DFT results

| compound | symmetry | system | functional | result | experiment |
|---|---|---|---|---|---|
| VSeTe | - | 2D sheet, +2% uniaxial strain along a shortest lattice vector | r2SCAN+rVV10 | average electron effective mass 0.80 m0 | - |
| NbN | I41md, no. 109 | - | MACE-MPA-0 (machine-learned potential) | bulk elastic modulus 355 GPa | NbN (hexagonal epsilon-NbN, P63/mmc): bulk modulus = 373.3 GPa (ceramic, 300 K, ultrasonic interferometry) |
| Li2CuCl3 | P-3m1 | - | GGA-PBE | average electron effective mass 0.43 m0 | - |
| B2 TiRu | Pm-3m | - | GGA-PBE | volume 14.6 Å^3/atom | volume = 14.42 Å³/atom (diffraction) |